First-principles data

compound  space group  system  method  remark  result  expt.
trigonal Ge2SbScTe5  P3m1  -  rev-vdW-DF2  doubtful  mean electron effective mass 0.53 m_e  -
tetragonal AgKO  I4/mmm  applied [110]–[001] shear of +4.5%  HSE06@PBE  -  theoretical band gap 2.97 eV  -
rhombohedral AlGaSe3  R32  -  DFT (PBEsol)  without LO-TO splitting  highest zone-center phonon frequency 308 cm-1  -
trigonal CdMgS4Zn2  P3m1  -  PBE+D3(BJ)  -  mean electron effective mass 0.18 m_e  -
YPdGe  F-43m  -  DFT (r2SCAN)  -  density of states within about 0.2 eV of the Fermi level 1.014 states/eV per atom; mean Fermi velocity 2.984 10⁵ m/s  -
tetragonal O3SrTi  -  -  PET-OMat-S (machine-learned potential)  -  volume 12.2 Å³/atom  volume 11.84 Å³/atom (diffraction)
cubic GeSb  Fm-3m  fixed SnSb cell  DFT (PBEsol)  -  mean distance to the nearest neighbour 3.038 Å; mean distance from the Ge site to its 6 nearest neighbours 3.038 Å  -
WMoO4  Cm  at 2 GPa  HSE06@PBE  -  theoretical band gap 1.59 eV  -
InGaSSe  P-6m2  -1.5% biaxial strain in the (0001) plane  HSE06@PBE  -  theoretical smallest direct gap 1.635 eV  -
trigonal MoSSe  P-3m1  P-3m1 ordered phase, 10% dissimilar pairs  PBE+D3(BJ)  -  volume 18.5 Å³/atom  -
tetragonal Co4Si7V4  I4/mmm  -  DFT (PBE)  -  formation energy -0.56 eV/atom  -
hexagonal CrSi2  P6422  -1.5% isotropic strain within the (0001) plane  hybrid DFT (HSE06)  -  theoretical band gap 1.43 eV  unstrained CrSi2 (P6222): band gap 0.3 eV (approximate)
In6Sn  C2/m  +0.75% biaxial strain in the (001) plane  MACE-MPA-0 (machine-learned potential)  doubtful: it relaxed to a cell whose proportions differ from the given one's by over 8%  volume 27.4 Å³/atom  -
TiO2(B)  C2/m  -  B3LYP  -  theoretical band gap 4.52 eV  band gap 3.0 eV (TiO2 (B), n-type)
rhombohedral HfO3Sr  R3m  P = 10 GPa  WC  -  theoretical band gap 3.77 eV  HfO3Sr (cubic perovskite, Pm-3m) at ambient pressure: band gap 6.1 eV
delafossite AlCuO2  R-3m  -  HSEsol  -  theoretical smallest direct gap 3.902 eV  -